{"compound": "GeHfSiO6", "space_group": "P1, no. 1", "method": "DFT (PBEsol)", "volume [Å³/atom]": 15.9}
{"compound": "AlGa2BNP3", "space_group": "Pm, no. 6", "method": "DFT (PBEsol)", "volume [Å³/atom]": 15.5}
{"compound": "GeSc2SeTeS2", "space_group": "Imm2", "method": "DFT (PBEsol)", "volume [Å³/atom]": 22.6}
{"compound": "sphalerite (ZnS)", "method": "DFT (PBEsol)", "volume [Å³/atom]": 19.2, "experiment": "volume 20.51 Å³/atom (diffraction)"}
{"compound": "CuPt-ordered InGaP2", "space_group": "R3m, no. 160", "method": "DFT (PBE)", "volume [Å³/atom]": 23.6}
{"compound": "La3AlO6", "space_group": "Cmc21, no. 36", "method": "DFT (PBEsol)", "volume [Å³/atom]": 15.2}
{"compound": "Cs2Y2Cd2Te5Se", "space_group": "Amm2", "method": "PET-OMat-S+D3(BJ) (machine-learned potential)", "volume [Å³/atom]": 35.2}
{"compound": "ZrSnHf2Si2O12", "space_group": "C2, no. 5", "method": "MACE-MPA-0 (machine-learned potential)", "volume [Å³/atom]": 20.6}
{"compound": "NaLiTa2O6", "space_group": "R3, no. 146", "method": "MACE-MPA-0 (machine-learned potential)", "volume [Å³/atom]": 12.5}
{"compound": "ScAl2InO6", "space_group": "R3, no. 146", "method": "DFT (PBEsol)", "volume [Å³/atom]": 10.3}
{"compound": "AlVC2", "space_group": "P63mc, no. 186", "method": "PET-OMat-S (machine-learned potential)", "volume [Å³/atom]": 11.8}
{"compound": "Sc3InN4", "space_group": "P-43m, no. 215", "method": "SCAN", "volume [Å³/atom]": 14.7}
{"compound": "CdZnAlGa3O8", "space_group": "R3m, no. 160", "method": "MACE-MPA-0 (machine-learned potential)", "volume [Å³/atom]": 11.1}
{"compound": "ferroelectric LiNbO3", "space_group": "R3c, no. 161", "method": "DFT (PBEsol)", "volume [Å³/atom]": 10.5, "experiment": "volume 10.62 Å³/atom (diffraction)"}
{"compound": "Ag5Cl3Br2", "space_group": "Immm", "method": "GFN1-xTB (tight binding)", "volume [Å³/atom]": 23.1}
{"compound": "MoGaSi", "space_group": "P3212, no. 153", "method": "PET-OMAD-S (machine-learned potential)", "volume [Å³/atom]": 14.0}
{"compound": "YAl2InN4", "space_group": "Cmmm, no. 65", "method": "PET-OMat-S (machine-learned potential)", "volume [Å³/atom]": 11.6}
{"compound": "RuNiGe4", "space_group": "R-3m, no. 166", "method": "PET-OMat-S (machine-learned potential)", "volume [Å³/atom]": 16.6}
{"compound": "rock-salt CaSe", "space_group": "Fm-3m", "method": "PET-OMAD-S (machine-learned potential)", "volume [Å³/atom]": 25.3}
{"compound": "HgCdTe2", "space_group": "P-4m2, no. 115", "method": "SevenNet-l3i5 (machine-learned potential)", "volume [Å³/atom]": 36.7}
{"compound": "cubic perovskite BaZrO3", "method": "rigid-ion Morse (force field)", "volume [Å³/atom]": 14.8, "experiment": "volume 14.73 Å³/atom (diffraction)"}
{"compound": "Si4Ge3C", "space_group": "P-43m, no. 215", "method": "DFT (PBE)", "volume [Å³/atom]": 18.6}
{"compound": "CsKAg2TiTe4", "space_group": "Pma2, no. 28", "method": "r2SCAN meta-GGA", "volume [Å³/atom]": 35.2}
{"compound": "Al3GaN4", "space_group": "P-43m, no. 215", "method": "PBEsol+D3(BJ)-ATM", "volume [Å³/atom]": 10.5}